First-principles data

- cubic Rh4PdNiS8 in F-43m: PW91 density of electronic states g(E) within roughly 0.4 eV on either side of the Fermi level 0.628 states/eV per atom
- monoclinic HfTi5CN5 in Cm, -0.5% uniaxial strain along [100]: DFT-PBE density of electronic states g(E) within roughly 0.4 eV on either side of the Fermi level 0.364 states/eV per atom, strain energy 0.417 meV/atom, uniaxial normal stress (compression negative) -2.443 GPa
- rhombohedral Ni3IrSi8 in R-3m: rev-vdW-DF2 density of electronic states g(E) within roughly 0.4 eV on either side of the Fermi level 0.265 states/eV per atom
- tetragonal Al8Cu4Y in I4/mmm, +2% biaxial strain in the (100) plane: optB88-vdW density of electronic states g(E) within roughly 0.4 eV on either side of the Fermi level 0.285 states/eV per atom
- orthorhombic zirconium diphosphide in Pnma, +3% uniaxial strain along [010]: RPBE density of electronic states g(E) within roughly 0.4 eV on either side of the Fermi level 0.176 states/eV per atom
- ZrFe6Ge6 in P6/mmm: TPSS density of electronic states g(E) within roughly 0.4 eV on either side of the Fermi level 0.741 states/eV per atom, spin polarization near the Fermi level -14.52 %, largest single-site spin moment (m_max) 2.060 μ_B [experimental value: ordered moment 1.96 μB (for Fe, 2 K, powder neutron diffraction)]
- trigonal PdCuNi2Co2 in P3m1, +2% uniaxial strain along [0001], other dimensions held: DFT-PBE density of electronic states g(E) within roughly 0.4 eV on either side of the Fermi level 1.193 states/eV per atom, spin polarization near the Fermi level -67.93 %, largest single-site spin moment (m_max) 1.854 μ_B, strain energy 4.516 meV/atom, uniaxial normal stress (compression negative) 5.924 GPa
- hexagonal WCrNb2Ta2N6 in P-6: DFT-PBE (remark: doubtful) density of electronic states g(E) within roughly 0.4 eV on either side of the Fermi level 0.510 states/eV per atom
- tetragonal Ti11MgSi8 in P4/m, +0.8% biaxial strain in the (001) plane: DFT-PBE density of electronic states g(E) within roughly 0.4 eV on either side of the Fermi level 0.747 states/eV per atom, strain energy 1.183 meV/atom, mean in-plane stress σ∥ (positive = tensile) 1.929 GPa
- rhombohedral Ti8C5 in R-3m, -0.5% biaxial strain in the (11-20) plane: r²SCAN+D3(BJ)-ATM density of electronic states g(E) within roughly 0.4 eV on either side of the Fermi level 0.466 states/eV per atom, strain energy 0.755 meV/atom, mean in-plane stress σ∥ (positive = tensile) -2.042 GPa
- Hf2VN3 in P-3m1: DFT-PBEsol density of electronic states g(E) within roughly 0.4 eV on either side of the Fermi level 0.498 states/eV per atom
- hexagonal ZnMg14Sb in P-6m2: DFT-PBEsol density of electronic states g(E) within roughly 0.4 eV on either side of the Fermi level 0.403 states/eV per atom
- Fe13Co3 in P4/mmm: DFT (LDA) density of electronic states g(E) within roughly 0.4 eV on either side of the Fermi level 0.651 states/eV per atom, spin polarization near the Fermi level -13.73 %, largest single-site spin moment (m_max) 2.619 μ_B
- orthorhombic Ni5PtCoMn in Immm: LDA (VWN) density of electronic states g(E) within roughly 0.4 eV on either side of the Fermi level 1.328 states/eV per atom, spin polarization near the Fermi level -35.36 %, largest single-site spin moment (m_max) 3.091 μ_B
- Mo6AgS8 in R-3: DFT (LDA) (remark: doubtful) density of electronic states g(E) within roughly 0.4 eV on either side of the Fermi level 0.471 states/eV per atom
- NbW3Se8 in P-6m2, +3% biaxial strain in the (0001) plane, other dimensions held: r²SCAN+rVV10 density of electronic states g(E) within roughly 0.4 eV on either side of the Fermi level 0.218 states/eV per atom, strain energy 26.14 meV/atom, mean in-plane stress σ∥ (positive = tensile) 6.256 GPa
- Hg-1223 (Cu3Ca2Ba2HgO8), -1.5% biaxial strain in the (100) plane: DFT-PBEsol density of electronic states g(E) within roughly 0.4 eV on either side of the Fermi level 0.167 states/eV per atom, strain energy 3.886 meV/atom, mean in-plane stress σ∥ (positive = tensile) -2.648 GPa
- monoclinic TaHf2TiO8 in P2: DFT-PBEsol (remark: doubtful: the average over energy may be far from the value at the Fermi level itself, and can even change the other way) density of electronic states g(E) within roughly 0.4 eV on either side of the Fermi level 0.312 states/eV per atom, spin polarization near the Fermi level 72.55 %
- VCoSi in Pnma: DFT-PBEsol density of electronic states g(E) within roughly 0.4 eV on either side of the Fermi level 0.796 states/eV per atom
- TaVO5 in Cmmm: DFT-PBEsol density of electronic states g(E) within roughly 0.4 eV on either side of the Fermi level 0.158 states/eV per atom
- tetragonal In2Ag9Au in P4/mmm, +2.4% biaxial strain in the (100) plane, other dimensions held: DFT-PBEsol (remark: doubtful) density of electronic states g(E) within roughly 0.4 eV on either side of the Fermi level 0.264 states/eV per atom, strain energy 14.06 meV/atom
- monoclinic NbWO4 in P2_1/c: LAK density of electronic states g(E) within roughly 0.4 eV on either side of the Fermi level 0.416 states/eV per atom
- monoclinic Pt2Sr3S7 in C2/m, at 1 GPa: optB88-vdW (remark: doubtful) density of electronic states g(E) within roughly 0.4 eV on either side of the Fermi level 0.460 states/eV per atom
- monoclinic NiSc3Si3 in C2/m, -3% biaxial strain in the (001) plane: DFT-PBEsol density of electronic states g(E) within roughly 0.4 eV on either side of the Fermi level 0.585 states/eV per atom, strain energy 24.44 meV/atom, mean in-plane stress σ∥ (positive = tensile) -8.216 GPa
- Mo3TiS5Se3 in P3m1: rVV10 density of electronic states g(E) within roughly 0.4 eV on either side of the Fermi level 0.485 states/eV per atom
- trigonal Sn3Cu5Ni4 in P3m1: DFT-r2SCAN density of electronic states g(E) within roughly 0.4 eV on either side of the Fermi level 0.414 states/eV per atom
- ZrTaAlC in P-3m1: r²SCAN+rVV10 density of electronic states g(E) within roughly 0.4 eV on either side of the Fermi level 0.339 states/eV per atom
- cubic rubidium copper trifluoride, on the lattice of RbFeF3: SCAN density of electronic states g(E) within roughly 0.4 eV on either side of the Fermi level 0.374 states/eV per atom
- cubic GaMo4Se8 in F-43m, -1.6% biaxial strain in the (001) plane: DFT-PBE (remark: doubtful) density of electronic states g(E) within roughly 0.4 eV on either side of the Fermi level 0.368 states/eV per atom
- hexagonal Ru6LaLuSi4 in P6/mmm, at 3 GPa: DFT-PBE density of electronic states g(E) within roughly 0.4 eV on either side of the Fermi level 0.838 states/eV per atom
- hexagonal Ti3C2Ta in P6_3/mmc: LAK density of electronic states g(E) within roughly 0.4 eV on either side of the Fermi level 0.571 states/eV per atom
- hexagonal ordered Pd2Ge0.5Si0.5 in P-6, -0.75% biaxial strain in the (0001) plane: DFT-PBE density of electronic states g(E) within roughly 0.4 eV on either side of the Fermi level 0.229 states/eV per atom, strain energy 0.879 meV/atom, mean in-plane stress σ∥ (positive = tensile) -1.157 GPa